compound & symmetry & system & theory & remark & result & experiment \\
\hline
TlGaCl3F3 & P1 & - & DFT-r2SCAN & - & mean nearest-neighbour distance of Cl 2.429 Å & - \\
NbRu2Mo3 & Amm2 & - & DFT-HSE06 & - & formation enthalpy -0.03 eV atom⁻¹ & - \\
Zn$_{2}$OS & I-42d & - & HISS & - & single-crystal elastic constant C33 147.8 GPa; single-crystal elastic constant C44 67.32 GPa; polycrystalline Poisson's ratio ν (Hill average) 0.330; longitudinal wave speed c$_{L}$ in a polycrystal 5.906 km s⁻¹; polycrystalline transverse sound velocity 2.973 km s⁻¹; Debye temperature (elastic) 401.0 K & - \\
Mg$_{2}$Hg$_{2}$SSe$_{3}$ & P3m1 & - & DFT-HSE06 & - & calculated VBM–CBM gap 1.03 eV & - \\
WMoC$_{2}$ & Pmm2 & - & DFT-HSE06 & without LO-TO splitting & top zone-centre optical mode 705 cm-1 & - \\
NbW$_{3}$ & Immm & at 4 GPa & DFT-HSE06 & - & volume per atom 16.0 Å³/atom & - \\
dicesium oxide & Fm-3m & on the lattice of Rb2O & PBE0 & - & calculated VBM–CBM gap 3.77 eV & unstrained Cs2O (R-3m): band gap = 2.0 eV (approximate) \\
Sc$_{4}$Pt$_{4}$Bi$_{3}$Sb & P-43m & - & SCAN & - & calculated VBM–CBM gap 0.00 eV & - \\
Y$_{3}$Co$_{2}$Zn & P4/mmm & - & MACE-MPA-0 (machine-learned potential) & - & polycrystalline shear modulus in the Voigt-Reuss-Hill approximation 38.03 GPa; Young's modulus (Voigt–Reuss–Hill average) 98.11 GPa; single-crystal elastic constant C11 136.0 GPa; single-crystal elastic constant C12 48.58 GPa; single-crystal elastic constant C13 51.38 GPa; single-crystal elastic constant C33 126.6 GPa & - \\
Mg$_{2}$HgZnTe$_{4}$ & P3m1 & - & PET-OMat-S (machine-learned potential) & - & polycrystalline shear modulus in the Voigt-Reuss-Hill approximation 13.64 GPa; Young's modulus (Voigt–Reuss–Hill average) 36.25 GPa; single-crystal elastic constant C11 54.65 GPa; single-crystal elastic constant C12 28.50 GPa; single-crystal elastic constant C13 22.15 GPa; single-crystal elastic constant C33 63.50 GPa & - \\
NdCuSi & P63/mmc & - & DFT-HSE06 & - & near-Fermi-level density of states (DOS, window half-width ≈ 0.2 eV) 0.171 states/eV per atom; spin polarization near E$_{F}$ 55.87 %; largest on-site spin moment 3.030 μ_B & - \\
γ-Si3N4 & Fd-3m & +1.6% uniaxial strain along [001] & LAK & - & volume per atom 8.3 Å³/atom & unstrained Si3N4 (P63/m): volume = 10.40 Å³/atom (295 K, diffraction) \\
Zr2NiS4 & Cm & - & DFT-HSE06 & - & formation enthalpy -1.55 eV atom⁻¹ & - \\
Ga$_{2}$AlBN$_{4}$ & P-42m & - & DFT-HSE06 & - & formation enthalpy -0.80 eV atom⁻¹ & - \\
Ag$_{2}$CdPbS$_{2}$Se$_{2}$ & Fmm2 & - & r2SCAN+SOC & - & near-Fermi-level density of states (DOS, window half-width ≈ 0.2 eV) 0.076 states/eV per atom & - \\
Co$_{3}$PdSi$_{4}$ & R3 & - & DFT-HSE06 & doubtful: it includes the strain energy of another functional's geometry & formation enthalpy -0.32 eV atom⁻¹ & - \\
2H-niobium(IV) selenide & P6$_{3}$/mmc & +4.5% shear strain between [1-100] and [0001] & PBEsol+DMFT & - & largest persistent d-electron local moment in the paramagnet 0.277 μ_B; highest instantaneous on-site magnetic moment of the d electrons 1.712 μ_B; quasiparticle mass enhancement factor m*/m$_{b}$ 1.203 & - \\
Cd$_{2}$Hg$_{2}$ZnS$_{5}$ & I-4m2 & -1.5% biaxial strain in the (001) plane, other dimensions held & DFT-r2SCAN & without LO-TO splitting & top zone-centre optical mode 308 cm-1 & - \\
MgZnTe$_{2}$ & P-4m2 & +2.4% uniaxial strain along [001], other dimensions held & DFT-r2SCAN & - & mean nearest-neighbour distance 2.719 Å; distance from tellurium to the closest atom in its first coordination shell 2.690 Å; distance from Te to its farthest first-shell neighbor 2.804 Å & - \\
CoTe$_{5}$ & P2/m & at 1 GPa & PBEsol+DMFT & - & calculated VBM–CBM gap 0.00 eV & - \\
NaAg$_{2}$BiBr$_{3}$Cl$_{3}$ & P1 & - & DFT (LDA) & doubtful & harmonic mean of the directional hole effective masses 1.447 m₀ & - \\
Pd$_{2}$Ni & I4/mmm & +3% uniaxial strain along [001] & OFR2 & - & magnetization M 0.48 μB/atom & - \\
Nb$_{5}$Si & Cmmm & - & PET-OMAD-S (machine-learned potential) & - & volume per atom 16.8 Å³/atom & - \\
MoAs & P-6m2 & - & PBEsol+DMFT & - & largest persistent d-electron local moment in the paramagnet 0.093 μ_B; highest instantaneous on-site magnetic moment of the d electrons 1.753 μ_B; quasiparticle mass enhancement factor m*/m$_{b}$ 1.132 & - \\